formula & space group & functional & result & measured \\
\hline
CuSe3Br & Pmna & revTPSS & calculated band gap 1.02 eV & CuSe3Br (phase not stated): optical gap 2.0 eV (single crystal, 298 K, approximate value, spectral reflectance) \\
hexagonal TaSi2 & - & BEEF-vdW & volume 14.6 Å^3/atom & volume 14.47 Å³/atom (diffraction) \\
pyrite-type ZnS2 & - & r²SCAN+D4 & calculated direct band gap 1.96 eV & - \\
chrysoberyl (BeAl2O4) & - & r²SCAN+D4 & ε(0) 8.7 & static permittivity 8.93 (chrysoberyl) \\